DFT results

- Hf<sub>5</sub>NbIn<sub>2</sub> (C2/m), Sn<sub>In</sub>, 1 of 8 replaced: HSEsol density of states N(E) averaged over approximately E<sub>F</sub> ± 0.4 eV 0.589 states/eV per atom
- Ga<sub>2</sub>Al<sub>4</sub>N<sub>3</sub>As<sub>3</sub> (P3m1), Te<sub>As</sub> (next to 1 Al and 3 Ga), 1 of 9 replaced: DFT (LDA) density of states N(E) averaged over approximately E<sub>F</sub> ± 0.4 eV 0.120 states/eV per atom
- Hf<sub>6</sub>InN (R-3): optB86b-vdW density of states N(E) averaged over approximately E<sub>F</sub> ± 0.4 eV 0.811 states/eV per atom
- LaAg<sub>3</sub>Zn<sub>2</sub> (P6/mmm), Ag<sub>Zn</sub><sup>0</sup>, 36-atom host supercell: DFT (LDA) density of states N(E) averaged over approximately E<sub>F</sub> ± 0.4 eV 0.553 states/eV per atom
- PdAuAgIn (I-4m2), Ni substituting for Pd, 1 in 8: hybrid DFT (HSE06) density of states N(E) averaged over approximately E<sub>F</sub> ± 0.4 eV 0.303 states/eV per atom
- Ni<sub>3</sub>CuAl<sub>2</sub> (Cmmm), V<sub>Ni</sub><sup>0</sup> (next to 4 Al, 4 Cu and 4 Ni), 36-atom host supercell: r²SCAN+rVV10 density of states N(E) averaged over approximately E<sub>F</sub> ± 0.4 eV 0.454 states/eV per atom
- Ti<sub>2</sub>ZnN MAX phase, W<sub>Ti</sub>, 1 of 16 replaced: hybrid DFT (HSE06) density of states N(E) averaged over approximately E<sub>F</sub> ± 0.4 eV 0.375 states/eV per atom
- Ni<sub>7</sub>Zn<sub>3</sub> (C2/m), Al<sub>Ni</sub> (site 2 of 4), 14.3% Al-doped: HSE03 density of states N(E) averaged over approximately E<sub>F</sub> ± 0.4 eV 0.342 states/eV per atom, spin polarization P close to the Fermi level -19.70 %, net magnetic moment of the simulation cell (spin only) 2.08 Bohr magnetons, largest on-site spin moment 0.787 Bohr magnetons
- Zr<sub>2</sub>Si (I4/mcm), Cd<sub>Si</sub>, 25% Cd-doped: DFT (LDA) density of states N(E) averaged over approximately E<sub>F</sub> ± 0.4 eV 0.760 states/eV per atom
- PtRh<sub>5</sub>Al<sub>6</sub> (Cmmm): HISS density of states N(E) averaged over approximately E<sub>F</sub> ± 0.4 eV 0.206 states/eV per atom
- Mg<sub>12</sub>Zn<sub>2</sub>AlGa (P4/mmm): OFR2 density of states N(E) averaged over approximately E<sub>F</sub> ± 0.4 eV 0.373 states/eV per atom
- Mo3Cu4Al4 (Cm): DFT (r2SCAN) density of states N(E) averaged over approximately E<sub>F</sub> ± 0.4 eV 0.477 states/eV per atom
- Y2TeS (P63/mmc), neutral S vacancy, 32-atom cell: DFT-PBEsol density of states N(E) averaged over approximately E<sub>F</sub> ± 0.4 eV 0.415 states/eV per atom
- La<sub>10</sub>Ge<sub>3</sub>As<sub>3</sub> (P31m): DFT (r2SCAN) density of states N(E) averaged over approximately E<sub>F</sub> ± 0.4 eV 0.916 states/eV per atom
- WAs<sub>2</sub> (C2/m), Cr<sub>W</sub>, 1 of 12 replaced: DFT (r2SCAN) density of states N(E) averaged over approximately E<sub>F</sub> ± 0.4 eV 0.367 states/eV per atom, spin polarization P close to the Fermi level -1.74 %, net magnetic moment of the simulation cell (spin only) 2.516 Bohr magnetons, largest on-site spin moment 2.677 Bohr magnetons
- Ti<sub>4</sub>CrAlN<sub>2</sub> (P-6m2): DFT (r2SCAN) density of states N(E) averaged over approximately E<sub>F</sub> ± 0.4 eV 0.523 states/eV per atom, spin polarization P close to the Fermi level 9.24 %, largest on-site spin moment 3.096 Bohr magnetons
- YbBi<sub>2</sub>O<sub>4</sub>I (P4/mmm), V<sub>Bi</sub><sup>0</sup>, 32-atom host supercell: PBEsol+D3(BJ) density of states N(E) averaged over approximately E<sub>F</sub> ± 0.4 eV 0.880 states/eV per atom
- TiW<sub>2</sub>Mo<sub>4</sub>Al (R-3m), Al<sub>Ti</sub><sup>0</sup>, 32-atom host supercell: HISS density of states N(E) averaged over approximately E<sub>F</sub> ± 0.4 eV 0.671 states/eV per atom
- Ti<sub>2</sub>VAu (Ama2): hybrid DFT (HSE06) density of states N(E) averaged over approximately E<sub>F</sub> ± 0.4 eV 0.632 states/eV per atom
- YFeC (P4<sub>2</sub>/mmc), V<sub>C</sub><sup>0</sup>, 24-atom host supercell: hybrid DFT (HSE06) density of states N(E) averaged over approximately E<sub>F</sub> ± 0.4 eV 0.342 states/eV per atom, spin polarization P close to the Fermi level -29.27 %, net magnetic moment of the simulation cell (spin only) 19.21 Bohr magnetons, largest on-site spin moment 2.939 Bohr magnetons
- Pd<sub>3</sub>Cu<sub>13</sub> (Amm2): r²SCAN+rVV10 density of states N(E) averaged over approximately E<sub>F</sub> ± 0.4 eV 0.290 states/eV per atom
- Ta<sub>3</sub>W<sub>2</sub>Mo<sub>2</sub> (Fmmm): r²SCAN+SOC density of states N(E) averaged over approximately E<sub>F</sub> ± 0.4 eV 0.619 states/eV per atom
- SrTi<sub>4</sub>O<sub>8</sub> (R-3m), Zr<sub>Ti</sub> (site 1 of 2), 1 of 8 replaced: hybrid DFT (HSE06) density of states N(E) averaged over approximately E<sub>F</sub> ± 0.4 eV 0.302 states/eV per atom
- La<sub>2</sub>Ir<sub>3</sub>CoSi<sub>4</sub> (P-4m2): DFT (r2SCAN) density of states N(E) averaged over approximately E<sub>F</sub> ± 0.4 eV 0.451 states/eV per atom
- IrIn3 (Pnma), (100) surface, 7.5 Å film: DFT (r2SCAN) density of states N(E) averaged over approximately E<sub>F</sub> ± 0.4 eV 0.444 states/eV per atom
- L12 Fe<sub>3</sub>Ge: SOGGA density of states N(E) averaged over approximately E<sub>F</sub> ± 0.4 eV 0.954 states/eV per atom, largest on-site spin moment 2.222 Bohr magnetons; vs experimental value: ordered moment 2.2 μB (for Fe, magnetization and Mossbauer spectroscopy)
- NbVMn<sub>2</sub> (P4/mmm): DFT-PBEsol density of states N(E) averaged over approximately E<sub>F</sub> ± 0.4 eV 0.565 states/eV per atom
- ThSi2-type YSi2 (I41/amd), Hf substituting for Y, 1 in 10: AM05 density of states N(E) averaged over approximately E<sub>F</sub> ± 0.4 eV 0.435 states/eV per atom
- MgZrRhNi (F-43m), Rh<sub>Zr</sub><sup>0</sup>, 32-atom host supercell: DFT-PBEsol density of states N(E) averaged over approximately E<sub>F</sub> ± 0.4 eV 0.681 states/eV per atom
- WC-type MoC, Bi<sub>Mo</sub>, 1 of 18 replaced: DFT (r2SCAN) density of states N(E) averaged over approximately E<sub>F</sub> ± 0.4 eV 0.256 states/eV per atom
- Hf3Ti5N8 (R-3m): DFT-PBEsol density of states N(E) averaged over approximately E<sub>F</sub> ± 0.4 eV 0.374 states/eV per atom
- Hf<sub>3</sub>WAl<sub>8</sub> (Cm), V<sub>Hf</sub><sup>0</sup> (next to 12 Al, 1 Hf and 3 W), 36-atom host supercell: DFT-PBEsol density of states N(E) averaged over approximately E<sub>F</sub> ± 0.4 eV 0.387 states/eV per atom